Computed values

r²SCAN gives monoclinic CdHgSeTe [Pm] (-0.8% [001] uniaxial strain) (remark: without LO-TO splitting) a highest phonon wavenumber at q = 0 (without LO–TO splitting) of 173 1/cm.
GGA-PBEsol gives pyrite platinum dinitride (-1.5% [001] uniaxial strain) (remark: without LO-TO splitting) a highest phonon wavenumber at q = 0 (without LO–TO splitting) of 927 1/cm. Measurements on unstrained PtN2 (Pa-3) find a highest zone-centre phonon of 892 cm⁻¹ (Raman).